DFT results

FeNiPt6 [No. 139]; r2SCAN; volume 14.4 A^3/atom
CoPd [No. 51], (001) plane strained biaxially by +3%, remaining dimensions unchanged; PBEsol; ⟨dNN⟩ 2.591 angstrom; shortest Co–neighbor distance in the first coordination shell 2.591 angstrom; d_max from Co to its first coordination shell 2.716 angstrom
ordered Hg0.6Zn0.4Se [No. 8], ε = +3% along [100], all other strain components zero; vdW-DF2; strain energy Es 5.118 meV/atom; tension-positive uniaxial stress 1.816 GPa
AgGaSO [P1], P1 order with 55% unlike pairs; GW (G₀W₀@r2SCAN) (remark: doubtful: a label or description may not fit the structure that was computed); lowest photon energy hν with α ≥ 10 μm⁻¹ 3.669 eV; reflectivity R(λ = 589 nm) 17.20 %; optical constant n at 589 nm 2.417; optical constant k at λ = 589 nm 0.002; optical constant n at 193 nm 2.378; optical constant k at λ = 193 nm 1.134
CsCl-type plutonium monosulfide; LDA; magnetic moment per atom 2.80 μB/atom
Tl2LiMnH6 [P-3m1], at 4 GPa; MACE-MPA-0 (machine-learned potential); volume 11.0 A^3/atom
Al4ZrTi2O12 [No. 148], ε = +3% along [11-20], all other strain components zero; PBEsol (remark: doubtful); electron effective mass m* 2.47 m_e
KZnAs [No. 194]; optB88-vdW; calculated Eg (direct) 0.282 eV
RePd5Ge [No. 123]; r2SCAN (remark: doubtful: the run may have ended in a false, metastable or unconverged electronic or spin state); density of electronic states g(E) within roughly 0.2 eV on either side of the Fermi level 0.975 states/eV per atom
plutonium [No. 70], (010) plane strained biaxially by +3.6%, remaining dimensions unchanged; PBEsol; softest optical mode frequency at q = 0 (negative if unstable) 121.1 cm^-1
TiFeCoSi [No. 93]; PBEsol; magnetic moment per atom 0.21 μB/atom [experiment: TiFeCoSi (F-43m): saturation moment per atom = 0.3108 μB (magnetometry)]
HfTaO4 [No. 129]; WC (remark: doubtful: it includes the strain energy of another functional's geometry); enthalpy of formation -3.08 eV per atom
Ca2SnMg2Se5 [No. 107]; r2SCAN; calculated Eg (direct) 0.525 eV
NbRh2Co [No. 123]; LDA; density of electronic states g(E) within roughly 0.2 eV on either side of the Fermi level 0.685 states/eV per atom; average Fermi velocity 4.172 10⁵ m/s
Cs2CaMn2Te4 [No. 12]; r2SCAN (remark: not the ground state); mean bond length between the Mn site and its 4 nearest neighbours 2.783 angstrom
tetragonal barium tungstate; M05; calculated Eg (direct) 7.614 eV